| compound | symmetry | case | theory | remark | result | measured |
|---|---|---|---|---|---|---|
| SnCuRhTi | F-43m, #216 | - | PBEsol | - | cell volume per atom 15 A^3/atom | - |
| CuPdCa2P2 | P-6m2, #187 | (0001) plane strained biaxially by +2% | PET-OMAD-S (machine-learned potential) | - | cell volume per atom 19 A^3/atom | - |
| VTl2SCl5 | I4mm, #107 | - | PBEsol | - | cell volume per atom 24 A^3/atom | - |
| tin tetrafluoride (SnF4) | C2/c, #15 | external pressure of 4 GPa | vdW-DF | without LO-TO splitting | highest optical phonon frequency at Γ 496 1/cm | - |
| CuSn | P6/mmm | - | PBEsol | - | E_f 0.0 eV atom⁻¹ | - |
| CrTi2HfC4 | C2/m, #12 | - | r²SCAN+rVV10 | - | DOS within ~0.2 eV of E_F 0.279 states/eV per atom; degree of spin polarisation around E_F 53.29 %; maximum site-projected spin moment 1.979 μ_B | - |
| FeRuCaP2 | I-4m2, #119 | - | PBEsol | - | second-order elastic constant C33 134.7 GPa; second-order elastic constant C44 86.52 GPa; Poisson's ratio (Voigt–Reuss–Hill average) 0.195; longitudinal acoustic velocity (polycrystalline average) 6.431 km s⁻¹; transverse sound velocity v_t of the polycrystalline aggregate 3.958 km s⁻¹; Debye temperature Θ_D from the average sound velocity 529.4 K | - |
| ZnNiCo2Lu4 | R-3m, #166 | - | r2SCAN | - | K_0 100 GPa | - |
| SrMg2Sb2O8 | R-3 | +1.5% biaxial strain in the (0001) plane | HSE06 | - | conduction-band effective mass 0.39 m_e | - |
| Hg2Mn2MgTe5 | Cm, #8 | in the ferromagnetic phase | BEEF-vdW | doubtful: it includes the strain energy of another functional's geometry | E_f -0.3 eV atom⁻¹ | - |
| Ag4Cu4Co | I4/mmm, #139 | - | PBEsol | not the ground state | second-order elastic constant C13 131.4 GPa; second-order elastic constant C33 154.2 GPa; second-order elastic constant C44 76.34 GPa; maximum site-projected spin moment 1.532 μ_B; Poisson's ratio (Voigt–Reuss–Hill average) 0.372; longitudinal acoustic velocity (polycrystalline average) 4.392 km s⁻¹ | - |
| Ga2Al4Sb3As3 | P3m1 | - | MACE-MPA-0 (machine-learned potential) | - | K_0 60 GPa | - |
| cubic perovskite CuLaO3 | - | external pressure of 4 GPa | HSE06 | - | DOS within ~0.2 eV of E_F 0.172 states/eV per atom | - |
| NiAs-type NbS | P63/mmc | -1.5% uniaxial strain along [11-20] | r²SCAN+SOC | - | DOS within ~0.2 eV of E_F 0.654 states/eV per atom; average Fermi velocity 5.353 10⁵ m/s; strain-induced change in total energy 1.769 meV atom⁻¹; uniaxial tensile stress (negative in compression) -2.393 GPa | - |
| Ga2B3N4As | Imm2, #44 | in the Al2B3N4As lattice | rev-vdW-DF2 | - | DOS within ~0.2 eV of E_F 0.141 states/eV per atom | - |
| Fe4BaO7 | P6_3/m, #176 | - | HSE06 | not the ground state | theoretical band-gap energy 2.5 eV | - |
| MoZrS2Te2 | P-6m2, #187 | - | PBEsol+DMFT | - | largest paramagnetic-state d-shell local moment at long times 0.135 μ_B; maximum equal-time d-shell moment 1.792 μ_B; m*/m_band 1.046 | - |
| NaSnAs | P63mc | - | PBEsol+SOC | doubtful: the gap is so narrow that the bands may be crossed or inverted | theoretical direct band gap 0.380 eV | smallest direct gap 0.76 eV (powder, diffuse reflectance) |
| Cs2CaMg2Te4 | C2/m | - | r2SCAN | doubtful | reciprocal of the direction-averaged inverse hole effective mass 0.898 m_e | - |
| Rb2TeCl4I2 | I4/m, #87 | - | r2SCAN | - | lowest zone-center optical phonon frequency (negative if imaginary) 30.53 1/cm | - |
| BiTe2 | C2/m, #12 | - | WC | doubtful: it includes the strain energy of another functional's geometry | E_f -0.1 eV atom⁻¹ | - |
| BaMgNi5P2 | P4/mmm | +1% uniaxial strain along [110] | mBEEF | - | DOS within ~0.2 eV of E_F 0.620 states/eV per atom | - |
| rock-salt YS | Fm-3m | - | HSE06 | - | cell volume per atom 21 A^3/atom | volume 20.65 Å³/atom (diffraction) |
| ZrPtS3Se | Pm | - | PBE0 | - | strong-absorption edge at α = 10 × 10⁴ cm⁻¹ 2.629 eV; reflectivity R(λ = 589 nm) 30.41 %; n at 589 nm 3.459; imaginary refractive index (589 nm) 0.003; n at 193 nm 2.525; imaginary refractive index (193 nm) 1.787 | - |
| N-niobium(V) oxide | - | (100) plane strained biaxially by +3% | r²SCAN+rVV10 | - | cell volume per atom 14 A^3/atom | unstrained Nb2O5 (C2/c): volume 11.91 Å³/atom (diffraction) |
| Ba4Sr3MgGe4 | Pm | - | WC | doubtful: it includes the strain energy of another functional's geometry | E_f -0.5 eV atom⁻¹ | - |
| IrCu4Ag | P3m1 | +2% uniaxial strain along [11-20] | PBEsol | - | strain-induced change in total energy 2.279 meV atom⁻¹; uniaxial tensile stress (negative in compression) 2.896 GPa | - |
| Pt6NiRu | I4/mmm, #139 | - | PBEsol | - | E_f 0.0 eV atom⁻¹ | - |
| B13C2 | R-3m | - | LDA | - | DOS within ~0.4 eV of E_F 0.218 states/eV per atom | - |
| CuNi5 | P-6m2, #187 | (0001) plane strained biaxially by +0.75% | PBEsol | - | unit cell dimension a 2.472 Å; c 12.08 Å; D_calc 9.277 g/cc; average distance from each atom to its closest neighbor 2.452 Å; minimum first-shell distance around Cu 2.472 Å; d_max from Cu to its first coordination shell 2.504 Å | - |
| Au3Pd4Cr | I4/mmm, #139 | - | PET-OMat-S (machine-learned potential) | - | second-order elastic constant C44 67.82 GPa; Poisson's ratio (Voigt–Reuss–Hill average) 0.359; longitudinal acoustic velocity (polycrystalline average) 3.768 km s⁻¹; transverse sound velocity v_t of the polycrystalline aggregate 1.768 km s⁻¹; Debye temperature Θ_D from the average sound velocity 234.5 K | - |
| cubic antiperovskite SnBa3O | - | - | PBEsol | - | cell volume per atom 31 A^3/atom | volume 32.34 Å³/atom (diffraction) |